{"compound": "orthorhombic CdHg2S3", "space_group": "Imm2", "method": "DFT-PBEsol", "formation energy [eV per atom]": -0.32}
{"compound": "CdHgSe2", "space_group": "P3m1", "method": "PET-OMat-S+D3(BJ) (machine-learned potential)", "C44 [GPa]": 11.46, "VRH Poisson's ratio": 0.377, "polycrystalline P-wave velocity [km/s]": 3.157, "speed of sound (shear waves, polycrystal) [km/s]": 1.405, "elastic Debye temperature θD [K]": 153.3}
{"compound": "alpha-Bi2O5Se", "system": "(100) biaxial strain, ε = -3%", "method": "DFT (LDA)", "effective mass of electrons [mₑ]": 0.68}
{"compound": "bcc tungsten", "method": "rSCAN", "volume per atom [Å³/atom]": 15.7, "lab value": "volume 15.85 Å³/atom (diffraction)"}
{"compound": "TiNiCoAl", "space_group": "P4mm", "method": "DFT-PBE", "volume per atom [Å³/atom]": 12.8}
{"compound": "tetragonal FeNi7Pt6", "space_group": "P4/mmm", "method": "PET-OMat-S (machine-learned potential)", "volume per atom [Å³/atom]": 13.1}
{"compound": "hexagonal ordered PbS0.25Se0.75", "space_group": "P-6m2", "method": "DFT-PBEsol", "formation energy [eV per atom]": -0.41}
{"compound": "tetragonal O9TeW2", "space_group": "P4/mmm", "system": "(001) biaxial strain, ε = +1%", "method": "PET-OMAD-S (machine-learned potential)", "volume per atom [Å³/atom]": 14.4}
{"compound": "CoNi3B2", "space_group": "C2", "method": "DFT-PBE", "shortest center-to-vertex distance in the B coordination polyhedron [angstrom]": 2.095, "longest B–X distance (X = first-shell neighbor) [angstrom]": 2.155}
{"compound": "tetragonal AgBrClLi", "space_group": "P4/mmm", "system": "(100) biaxial strain, ε = -1.2%", "method": "MACE-MPA-0 (machine-learned potential)", "energy relative to the unstrained structure [meV/atom]": 0.906, "average in-plane stress (σxx + σyy)/2 (tensile > 0) [GPa]": -0.548}
{"compound": "hexagonal CaNi4Si", "space_group": "P6/mmm", "method": "DFT-PBE", "highest spin moment of any atom [Bohr magnetons]": 0.000}
{"compound": "tetragonal Ba3O9Ti2Zr", "space_group": "P4mm", "method": "DFT-r2SCAN", "volume per atom [Å³/atom]": 13.5}
{"compound": "trigonal AsITa", "space_group": "P3m1", "method": "PBE+D3(BJ)", "volume per atom [Å³/atom]": 23.4}
{"compound": "AsMn2PS6", "system": "atomically thin sheet", "method": "DFT-PBE", "remark": "doubtful", "ionization potential [eV]": 4.81}
{"compound": "cubic niobium nitride", "system": "in the unit cell of ZrN", "method": "DFT-r2SCAN", "bulk modulus K [GPa]": 207, "lab value": "unstrained NbN (Fm-3m): bulk modulus 348 GPa"}
{"compound": "hexagonal Cd3NiY10", "space_group": "P63/mmc", "method": "DFT-PBE", "lattice parameter a [angstrom]": 9.694, "lattice parameter c [angstrom]": 9.715}
{"compound": "trigonal ordered Ga0.5Al0.5Sb", "space_group": "P3m1", "method": "DFT-PBEsol", "remark": "without LO-TO splitting", "highest optical phonon frequency at Γ [1/cm]": 314}
{"compound": "cubic C6Co20Zn3", "space_group": "Fm-3m", "method": "DFT-PBE", "volume per atom [Å³/atom]": 9.6}
{"compound": "orthorhombic Cr2Ge5Nd2Ru", "space_group": "Ibam", "method": "DFT-PBE", "formation energy [eV per atom]": -0.41}
{"compound": "sinoite (disilicon dinitride oxide)", "system": "under uniaxial strain of +1% in the [100] direction", "method": "PET-OMat-S (machine-learned potential)", "energy relative to the unstrained structure [meV/atom]": 1.053, "tension-positive uniaxial stress [GPa]": 2.773}
{"compound": "rhombohedral MoN2V", "space_group": "R-3m", "method": "DFT-PBE", "remark": "doubtful", "formation energy [eV per atom]": -0.54}
{"compound": "SnSiO4", "space_group": "P63mc", "method": "DFT-PBE", "theoretical band-gap energy [eV]": 2.77}
{"compound": "β-tin-type indium antimonide", "system": "(001) biaxial strain, ε = +0.5%", "method": "DFT-PBEsol", "volume per atom [Å³/atom]": 26.9, "lab value": "unstrained InSb (F-43m): volume 34.12 Å³/atom (diffraction)"}
{"compound": "Sc2InGaSe6", "space_group": "R3", "method": "SevenNet-l3i5 (machine-learned potential)", "lowest optical phonon frequency at Γ (imaginary shown as negative) [1/cm]": 29.10}
{"compound": "cubic FeSbV", "method": "DFT (LDA)", "lowest optical phonon frequency at Γ (imaginary shown as negative) [1/cm]": 230.3}
{"compound": "hexagonal Pb3Y5", "space_group": "P63/mcm", "method": "WC", "remark": "doubtful: it includes the strain energy of another functional's geometry", "formation energy [eV per atom]": -0.65, "lab value": "formation enthalpy -518.4 kJ/mol (high-temperature direct synthesis calorimetry)"}
{"compound": "CdI2-type magnesium bromide", "system": "(0001) biaxial strain, ε = -0.5%", "method": "GW (G0W0@PBE)", "theoretical smallest direct gap [eV]": 6.470, "lab value": "unstrained MgBr2 (P-3m1): band gap 8.2 eV"}
{"compound": "monoclinic Cr5N6Ta", "space_group": "C2/m", "method": "MACE-MPA-0 (machine-learned potential)", "bulk modulus K [GPa]": 254}
{"compound": "Co2Au", "space_group": "P63/mmc", "system": "at 6 GPa", "method": "DFT (LDA)", "average DOS within approximately ±0.2 eV of the Fermi level [states/eV per atom]": 1.571, "spin polarization P close to the Fermi level [%]": -78.47, "highest spin moment of any atom [Bohr magnetons]": 1.739}
{"compound": "tetragonal AlCd3", "space_group": "P4/mmm", "method": "DFT-r2SCAN", "remark": "doubtful", "Fermi-surface average of vF [10⁵ m/s]": 10.42}
{"compound": "orthorhombic GaNi2Sb", "space_group": "Pmn21", "system": "(001) biaxial strain, ε = +1.2%", "method": "DFT-PBEsol", "average DOS within approximately ±0.2 eV of the Fermi level [states/eV per atom]": 0.310, "energy relative to the unstrained structure [meV/atom]": 1.807, "average in-plane stress (σxx + σyy)/2 (tensile > 0) [GPa]": 1.749}
{"compound": "rhombohedral Co3NiSi4", "space_group": "R3", "system": "(0001) biaxial strain, ε = +0.75%", "method": "DFT-PBEsol", "volume per atom [Å³/atom]": 10.8}